Crystal & Symmetry & Case & experiment & Functional & Remark & Result \\
\hline
AgCuHgSiS$_4$ & Pc & - & - & DFT-r2SCAN & - & magnetic moment 0.00 μB per atom \\
Lu$_6$UO$_{12}$ & R-3 & - & - & DFT-r2SCAN & - & density ρ 9.69 g/cc; ΔE vs. competing phases -15 meV/atom; cohesive energy (E$_{coh}$) 7.25 eV per atom \\
Bi$_2$InTe$_4$ & R-3m & - & - & optB86b-vdW & - & density ρ 7.45 g/cc; ΔE vs. competing phases 14 meV/atom; density of states at the Fermi level 0.57 per eV per atom \\
CuGaSeS & Pmm2 & - & - & DFT-r2SCAN & - & rigidity modulus 35 GPa; elastic modulus 91 GPa \\
Mg$_4$Te$_3$S & P-4m2 & - & - & r²SCAN+rVV10 & - & rigidity modulus 14 GPa; elastic modulus 38 GPa \\
Heusler Pd$_2$TiIn (211) surface & - & - & - & DFT-r2SCAN & - & electron work function 4.15 eV \\
FeGa$_2$Al$_6$ & P-1 & - & - & DFT-r2SCAN & the magnetic order is undecided & maximum local magnetic moment 1.70 μB; magnetic polarization J 0.00 T; unsigned degree of spin polarisation at E$_F$ 0.00 %; ferromagnetic stabilization energy relative to the lowest competing magnetic order -4 meV per magnetic atom \\
GdMoO$_5$ (102) surface & P2$_1$/c & - & - & DFT-r2SCAN & perhaps lowered by a distortion & surface energy σ 0.54 J/m2 \\
Sr$_3$B$_2$N$_4$ & Pm-3m & - & - & r²SCAN+rVV10 & - & formation enthalpy -1.32 eV per atom \\
kyanite (Al$_2$SiO$_5$) & P-1 & - & thermal conductivity 14.2 W/(m K) (kyanite, polycrystal, 298 K) & Boltzmann equation in r²SCAN & - & off-diagonal fraction κ$_{OD}$/κ$_L$ at 300 K (BTE, r2SCAN) 3.57 %; ratio of κ$_L$ in the most conductive direction to that in the least conductive at 300 K (Boltzmann transport, r²SCAN) 1.24; minimum over directions of the lattice thermal conductivity κ$_l$ at 300 K from r2SCAN Boltzmann transport 21.46 W/m·K; mean phonon Γ/ω at 300 K (r2SCAN BTE) 0.77 %; mean phonon thermal conductivity at 300 K calculated with the r2SCAN functional 23.4 W/m·K \\
AgZn$_3$ & P-6m2 & wavelength: 633, thickness: 10 & - & DFT-r2SCAN & - & b* color value (+ yellow, − blue) 1; chroma 1; solar absorptance α$_s$ (flat surface) 22 %; T$_{vis}$ (daylight, 10 nm thick film) 15 %; width of the hyperbolic energy window 0.00 eV; polarised reflectance contrast ΔR at 633 nm 5 points \\
CuAu-I-type MnPd & - & - & - & DFT-r2SCAN & - & rigidity modulus 74 GPa; elastic modulus 188 GPa \\
spinel CoCr$_2$O$_4$ & - & - & highest zone-centre phonon 692 cm⁻¹ (spinel, single crystal, 10 K, Raman scattering) & r²SCAN+U & without LO-TO splitting & ω$_{max}$(Γ) 686 cm^-1 \\
orthorhombic LaTiO3 & Pnma & - & LaTiO3 (phase not stated): saturation moment per atom 0.0014 μB (polycrystal, 4.2 K, weak ferromagnet, approximate value) & DFT-r2SCAN & - & magnetic moment 0.00 μB per atom \\
CaGeSe$_2$ & Pm & - & - & r²SCAN+rVV10 & - & density ρ 4.49 g/cc; ΔE vs. competing phases 37 meV/atom; cohesive energy (E$_{coh}$) 4.17 eV per atom \\
HfPdCuIn & F-43m & - & - & DFT-PBEsol & - & rigidity modulus 42 GPa; elastic modulus 116 GPa \\